Simulation summary

Calculations on Pd_Ge in GeBi2Te4 (R-3m, #166) (on 1 of 4 sublattice sites) with HSE06 (remark: doubtful) yield a calculated largest eigenvalue gap in the neighborhood of the Fermi level of 0.398 eV. As measured, undoped GeBi2Te4 (R-3m) has a band gap of 0.2 eV (0 K).
Calculations on V_Se^× (site 1 of 5) in Zn6Se5Te (Cm, #8) (36 atoms per supercell, pure elements as reference) with LDA (remark: doubtful: it includes the strain energy of another functional's geometry) yield a formation energy E_f of 3.79 eV.
Calculations on Cl_I in Sr2H2BrI (P4mm, #99) (on 1 of 8 sublattice sites) with r2SCAN+D3(BJ) yield a calculated largest eigenvalue gap in the neighborhood of the Fermi level of 4.067 eV and a calculated energy of the lowest unoccupied state relative to the highest occupied state of 4.067 eV.
With r2SCAN, we obtain for Cl_C in AgBC4N4 (P-43m, #215) (on 1 of 12 sublattice sites) a substitution energy E_sub of 2.79 eV.
With HSE06, we obtain for C substituting for B in LaNi4B (P6/mmm) (1 in 6) a substitution energy E_sub of 1.25 eV.
Calculations on the (010) surface plane of AlInN2 (Pna2_1, #33) (10.0-Å-thick slab) with PBEsol yield an ionization energy of 5.62 eV.
Calculations on Sc substituting for Ba in cubic perovskite BaMoO3 (Pm-3m) (25% Sc) with HSE06 (remark: doubtful: the cell's symmetry or starting geometry may have kept it from a lower structure) yield a mean density of states in a window of roughly ±0.4 eV centred on EF of 0.453 states/eV per atom.
Calculations on Sn3CuAuCo (P-3m1, #164) with PBEsol yield a formation energy from the elements of -0.13 eV/atom.
With HSE06, we obtain for the (010) surface of Cs2CaCd2S4 (C2/m) (4.2 Å film) an E_vac − E_CBM of 2.25 eV.
With r2SCAN, we obtain for AgMo3 (Cmmm, #65) a volume per atom of 16.0 Å³ per atom.
Calculations on the (110) surface plane of AgTi2Zr3 (P4/mmm, #123) (4.3-Å-thick slab) with WC (remark: doubtful: it includes the strain energy of another functional's geometry) yield a surface energy γ of 1.56 J/m².
Calculations on the (11-20) surface plane of AlFeMnMoV (R3m, #160) (8.1-Å-thick slab) with HSE06 yield a calculated band-gap energy of 0.00 eV.
Calculations on grattarolaite (Fe3PO7) with mBJ (remark: not the ground state) yield a largest atomic spin magnetic moment of 4.189 μB. In the lab, Fe3PO7 (R3m) shows an ordered moment of 4.14 μB (for Fe, at 4.5 K, by neutron diffraction, on a powder).
With GAM, we obtain for In_Ga in Ga2Cu9Sc (R-3m, #166) (on 1 of 8 sublattice sites) a mean density of states in a window of roughly ±0.4 eV centred on EF of 0.464 states/eV per atom.
With r2SCAN, we obtain for V_Rh^× in ZnRh3Ca2 (R-3m, #166) (24 atoms per supercell, pure elements as reference) a formation energy E_f of 1.41 eV.
With HISS, we obtain for Zn3Pd4Mn (Pmmm, #47) a volume per atom of 14.5 Å³ per atom.